{"formula": "CsYScThTe2", "sg": "P4mm", "xc": "r2SCAN", "shear modulus [GPa]": 26, "E [GPa]": 64}
{"formula": "Mg2SiO4", "sg": "R-3", "xc": "r2SCAN", "V/N [Å³ per atom]": 12.4, "lab value": "Mg2SiO4 (Pnma): volume 10.37 Å³/atom (295 K, diffraction)"}
{"formula": "lanthanum scandate (LaScO3)", "sg": "R3c", "xc": "HSE06", "formation enthalpy [eV per atom]": -3.65}
{"formula": "tantalum molybdenum rhenium oxide Ta4Mo2Re2O23", "sg": "R32", "xc": "r2SCAN+rVV10", "V/N [Å³ per atom]": 14.0}
{"formula": "molybdenum trioxide (MoO3)", "sg": "P63/m", "xc": "r2SCAN+U+rVV10", "net spin moment [μB per atom]": 0.00}
{"formula": "lithium zinc arsenide Li2Zn5As4", "sg": "P-42m", "xc": "r2SCAN", "formation enthalpy [eV per atom]": -0.41}
{"formula": "potassium terbium copper silicide KTb3Cu8Si8", "sg": "P4/mmm", "xc": "r2SCAN", "formation enthalpy [eV per atom]": -0.46}
{"formula": "titanium nickel telluride TiNi5Te2", "sg": "I4/mmm", "xc": "r2SCAN", "V/N [Å³ per atom]": 16.6}
{"formula": "Y5GaSiS3", "sg": "Cm", "case": "(010) surface plane", "xc": "r2SCAN", "specific surface energy [J/m²]": 0.79}
{"formula": "cesium strontium niobium oxide CsSr3Nb8O16", "sg": "P21/m", "xc": "r2SCAN", "V/N [Å³ per atom]": 14.1}
{"formula": "Sc2Re3Al intermetallic", "sg": "P63/mmc", "xc": "r2SCAN", "average energy of a set of vacancies [eV]": 3.16}
{"formula": "zinc nickel manganese oxide ZnNiMn3O8", "sg": "R-3m", "xc": "r2SCAN+U", "theoretical E_gap [eV]": 1.39}
{"formula": "lanthanum yttrium selenide La3YSe6", "sg": "R-3", "case": "lanthanum-site calcium (CaLa)", "xc": "r2SCAN, against HSE06's band edges", "donor transition level below the conduction band minimum [eV]": 2.79, "dopant acceptor level above the VBM [eV]": 0.44, "ionization energy of the deepest defect level, measured from the nearer band edge [eV]": 0.44}
{"formula": "α-germanium telluride", "sg": "R3m", "xc": "rev-vdW-DF2", "V/N [Å³ per atom]": 27.6, "lab value": "GeTe (Fm-3m): volume 27.27 Å³/atom (diffraction)"}
{"formula": "La7Ni8InO16(O2)8", "sg": "P1", "xc": "r2SCAN+U", "ρ [g/cm^3]": 5.62, "energy above the lowest-energy combination of other phases [meV per atom]": 189}
{"formula": "ruthenium gallium aluminum germanide Ru2GaAlGe", "sg": "I41/amd", "xc": "r2SCAN", "V/N [Å³ per atom]": 13.8}